{"compound": "LiBi2OsO6", "space_group": "R3", "method": "HSE06", "net magnetic moment [μB per atom]": 0.00}
{"compound": "NiZn3S5", "space_group": "P21, no. 4", "method": "r2SCAN+rVV10", "theoretical band gap [eV]": 0.53}
{"compound": "Co2FeLu3C3", "space_group": "P42/mmc, no. 131", "method": "r²SCAN", "shear modulus [GPa]": 73, "Young's modulus [GPa]": 187}
{"compound": "(201) HfSb surface", "space_group": "P213, no. 198", "method": "r²SCAN", "work function [eV]": 4.34}
{"compound": "GaZn2Sc", "space_group": "Cmc21, no. 36", "system": "spin polarization neglected", "method": "r²SCAN", "density [g/cm³]": 6.21, "cohesive energy [eV/atom]": 2.88, "states at Fermi level [per eV per atom]": 0.347}
{"compound": "AlInScMnO6", "space_group": "P3m1, no. 156", "method": "r²SCAN", "density [g/cm³]": 5.13, "energy above competing phases [meV/atom]": 37, "cohesive energy [eV/atom]": 5.78}
{"compound": "NiSrN", "space_group": "Pnma, no. 62", "system": "double counting: following, bands: pbesol, kelvin: 600", "method": "PBEsol+DMFT at 600 K, paramagnetic", "paramagnet's gap by DMFT [eV]": 0.0, "electronic heat capacity coefficient γ by DMFT, per formula unit [mJ/(mol K²)]": 6.0, "paramagnet's largest lasting local moment along one axis by DMFT [μB]": 0.23, "largest instantaneous local moment along one axis by DMFT [μB]": 1.03}
{"compound": "As2Se3", "space_group": "P21/m, no. 11", "method": "r2SCAN+D4", "volume [Å³ per atom]": 24.7, "experiment": "As2Se3 (P21/c): volume 25.93 Å³/atom (diffraction)"}
{"compound": "Ru3O4", "space_group": "P2/m, no. 10", "method": "r²SCAN", "net magnetic moment [μB per atom]": 0.01}
{"compound": "AlBO3", "space_group": "C2/c", "system": "(11-1) surface", "method": "r²SCAN", "surface energy [J/m²]": 1.24}
{"compound": "Pd3C2", "space_group": "P-1, no. 2", "method": "r²SCAN", "remark": "the magnetic order is undecided", "largest atomic moment [μB]": 0.48, "magnetisation [T]": 0.23, "size of the spin polarisation at Fermi level [%]": 80, "lead of parallel spins over the best other order [meV per magnetic atom]": 0.0}
{"compound": "CuPd2Ni2", "space_group": "I4/mmm, no. 139", "method": "r²SCAN", "density [g/cm³]": 10.39, "cohesive energy [eV/atom]": 4.30, "states at Fermi level [per eV per atom]": 0.646}
{"compound": "GeSb2Se5", "space_group": "Pbam", "method": "r2SCAN+rVV10", "formation energy [eV per atom]": -0.15}
{"compound": "Ru3Ta2", "space_group": "I4/mmm, no. 139", "method": "r²SCAN", "density [g/cm³]": 14.15, "energy above competing phases [meV/atom]": 122, "cohesive energy [eV/atom]": 7.26, "states at Fermi level [per eV per atom]": 0.51}
{"compound": "Ni2PdSnO5", "space_group": "Pmm2", "method": "r2SCAN+U+rVV10", "net magnetic moment [μB per atom]": 0.00}
{"compound": "WO2", "space_group": "Pnma", "method": "r²SCAN", "formation energy [eV per atom]": -1.89, "experiment": "WO2 (P21/c): formation enthalpy -570 kJ/mol (298 K)"}
{"compound": "Bi2CoO5", "space_group": "P1", "method": "r2SCAN+U+rVV10", "volume [Å³ per atom]": 13.0}
{"compound": "Sn2MgBaSe6", "space_group": "P-31m, no. 162", "method": "r²SCAN", "volume [Å³ per atom]": 30.6}
{"compound": "CoSi2P3", "space_group": "Imm2, no. 44", "method": "isotropic Eliashberg theory in PBEsol", "superconducting temperature by isotropic Eliashberg theory [K]": 1.1}
{"compound": "ReCeCl7", "space_group": "P42/mmc, no. 131", "method": "r2SCAN+U", "remark": "not an altermagnet", "spin polarisation of a current along its best direction [%]": 0.00, "largest altermagnetic splitting [eV]": 0.00, "mean altermagnetic splitting [eV]": 0.000}
{"compound": "Ta9Os7Cu2Li14O48", "space_group": "R3, no. 146", "method": "r2SCAN+U", "volume [Å³ per atom]": 10.4}
{"compound": "Ni3GaSi2", "space_group": "P6/mmm", "system": "(10-10) surface, no spin", "method": "r²SCAN", "work function [eV]": 4.79}
{"compound": "BiLaO4", "space_group": "C2/c, no. 15", "method": "r²SCAN", "density [g/cm³]": 7.67, "energy above competing phases [meV/atom]": 18, "cohesive energy [eV/atom]": 5.09}
{"compound": "TaO5N", "space_group": "P21/c, no. 14", "method": "r2SCAN+rVV10", "density [g/cm³]": 5.74, "energy above competing phases [meV/atom]": 0, "cohesive energy [eV/atom]": 5.58}